Simulation summary

TaGaO4(110) surface [No. 141], 9.1 Å film
functional: HSE06@PBE
computed VBM–CBM gap: 5.08 eV
measured: bulk TaGaO4 (P2/c): band gap = 4.61 eV (powder, diffuse reflectance)

ZrTi3N4 [Pm-3m], neutral Ti vacancy, 32-atom cell, from the pure elements
functional: PBE
remark: doubtful: it includes the strain energy of another functional's geometry
energy of formation: 2.94 eV

WC-type NbN(11-20) surface [No. 187], 13.2 Å film
functional: PBEsol
average nearest-neighbour interatomic distance: 2.167 Å
film thickness measured between the outermost atomic centers: 11.56 Å
shortest nearest-neighbor distance: 2.046 Å

VCrO3 [No. 161], Cd substituting for vanadium (Cd_V), 1 in 8
functional: r2SCAN+rVV10
DOS near E_F (about ±0.4 eV): 0.241 states/eV per atom
near-E_F spin polarization: -99.94 %
total spin magnetic moment of the cell: 11 μ_B
maximum local spin moment: 2.346 μ_B